| formula | space group | observed | method | result |
|---|---|---|---|---|
| MgO<sub>3</sub>Zn<sub>2</sub> | I-4m2 | MgO3Zn2 (alloy, P63mc): band gap = 3.99 eV (film, optical transmission) | HSE06@PBE | computed largest spacing between adjacent energy levels near the Fermi level 3.243 eV; computed HOMO-LUMO gap 3.243 eV |
| BaSrTi2O6 | Fm-3m | - | SevenNet-0 (machine-learned potential) | formation energy -3.15 eV atom⁻¹ |